Formula	Symmetry	Case	experimental value	Method	Remark	Result
ordered In0.25Ga0.25Al0.5P	Cm, monoclinic	-	-	GGA-PBE	-	calculated largest eigenvalue gap in the neighborhood of the Fermi level 1.488 eV; calculated E_LUMO − E_HOMO 1.488 eV
Al3As2Sb	P3m1, trigonal	-	-	GGA-PBE	-	ΔE_f -0.3 eV atom⁻¹
PbSi2Ge3	P3m1	neutral Ge interstitial, 24-atom cell	-	r²SCAN	-	DOS within ~0.4 eV of E_F 0.178 states/eV per atom
ordered SnS0.5Se1.5	P21/m, monoclinic	2D sheet, 2 layers	-	r2SCAN+D3(BJ)	doubtful	CBM effective mass 0.33 m₀
zinc-blende Si0.5Ge0.5	-	(110) facet, 13.8 Å film, hydrogen-capped	Si0.5Ge0.5 (alloy, amorphous): optical gap = 1.45 eV (film, hydrogenated a-Si,Ge:H, about 50 at.% Ge, glow discharge, Tauc plot)	HSE06@PBE	-	calculated energy gap 1.5 eV
Mg4P2Se	P4/mmm, tetragonal	neutral magnesium vacancy (V_Mg) (next to 2 P and 2 Se), 28-atom cell, from the pure elements	-	rSCAN	doubtful: it includes the strain energy of another functional's geometry	defect formation energy 2.2 eV
InSb2Se4Br	-	2D sheet	-	GGA-PBEsol	-	cell parameter a 3.978 angstrom; unit cell dimension b 17.21 angstrom; mean NN distance 2.688 angstrom; vertical height h between the lowest and highest atoms 5.779 angstrom; average distance from In to its 6 nearest neighbors 2.780 angstrom
SnSi2C3	Cm, monoclinic	phosphorus atom occupying a silicon lattice site (P_Si) (site 1 of 4), 1 in 8	-	PW91	-	calculated largest eigenvalue gap in the neighborhood of the Fermi level 0.817 eV; calculated E_LUMO − E_HOMO 0.000 eV
hexagonal LaCl3	-	(0001) facet, 8.8 Å film	bulk LaCl3 (P63/m): band gap = 7.0 eV	GGA-PBE	-	calculated minimum direct energy gap 3.666 eV
TaNbO5	P21/m, monoclinic	(010) facet, 3.8 Å film	-	GGA-PBE	-	ionization potential 6.7 eV
Mg2In3GaO8	R-3m	-	-	HSE06@PBE	-	calculated energy gap 3.3 eV
rock-salt PbTe	-	(001) facet, 16.1 Å film	PbTe (Fm-3m): electron affinity = 4.7 eV	WC	-	electron affinity (EA) 3.8 eV
β-tin Si	I41/amd, tetragonal	neutral silicon self-interstitial (Si_i), 32-atom cell	-	SCC-DFTB (tight binding)	-	DOS within ~0.4 eV of E_F 0.372 states/eV per atom
Zr2NC	R-3m, rhombohedral	(11-20) facet, 8.2 Å film	-	GGA-PBEsol	-	workfunction 3.1 eV
Li2Mg3As2Se	P4/mmm	-	-	GGA-PBEsol	-	c33 100.5 GPa; c44 23.86 GPa
CdBe4Au3	R3, rhombohedral	zinc atom occupying a beryllium lattice site (Zn_Be) (13-fold site), 12.5% Zn	-	r²SCAN	-	DOS within ~0.4 eV of E_F 0.200 states/eV per atom
B1 PbS	-	neutral sulfur antisite on the lead site (S_Pb), 32-atom cell, S-rich	-	GGA-PBE	doubtful: it includes the strain energy of another functional's geometry	defect formation energy 1.8 eV
Pt	Fm-3m	(110) surface, 15.2 Å film	Pt (Fm-3m): mean surface energy = 2.28 J/m² (solid at melting point)	GGA-PBEsol	-	surface formation energy 2.3 J m-2
MgGeN2	P3m1	(11-20) surface, 9.6 Å film	MgGeN2 (Pna21): band gap = 4.28 eV (film, optical transmittance)	GGA-PBEsol	-	calculated energy gap 0.8 eV
CrTiHfN3	I4mm, tetragonal	-	-	MACE-MPA-0 (machine-learned potential)	-	Hill shear modulus 98.73 GPa; aggregate Young's modulus Y (VRH) 258.3 GPa; c11 378.1 GPa; c12 176.4 GPa; c13 126.0 GPa; c33 405.0 GPa
GaAlNAs	P3m1, trigonal	(11-20) facet, 3.5 Å film	-	GGA-PBE	-	surface formation energy 0.0 J m-2
bcc Ta	-	-	bulk modulus = 200 GPa (bcc)	GGA-PBE	-	incompressibility 195 GPa
ordered Sn0.5Ge0.5Se0.5Te0.5	R3m, rhombohedral	-	-	optB88-vdW	doubtful: it includes the strain energy of another functional's geometry	ΔE_f -0.3 eV atom⁻¹
Ga2NAs	P3m1, trigonal	neutral arsenic vacancy (V_As), 36-atom cell, from the pure elements	-	GGA-PBE	doubtful: it includes the strain energy of another functional's geometry	defect formation energy -0.3 eV